Simulation summary

In experiments on GaN (P63mc), the volume is 11.52 Å³/atom (diffraction). When zinc blende gallium mononitride is calculated with DFT (PBEsol), the mean atomic volume is 11.8 Å³/atom. In experiments on SiC (P63mc), the volume is 10.36 Å³/atom (6-layer polytype, diffraction). We ran non-SCC DFTB (tight binding) on 6H-carborundum (P63mc) (started as P63mc (form 2)) and found that its mean atomic volume is 10.5 Å³/atom.